Calculated properties

Crystal  Space group  System  Theory  Result  experiment
magnesioferrite (magnesium ferrite)  -  -  r2SCAN+U  mean atomic volume 10.8 Å^3/atom  volume = 10.43 Å³/atom (diffraction)
MoW2Se6 (0001)  No. 156  top layer Se, then Mo, Se and Se, from the bulk band edges  hybrid DFT (HSE06)  VBM depth below vacuum 5.30 eV  -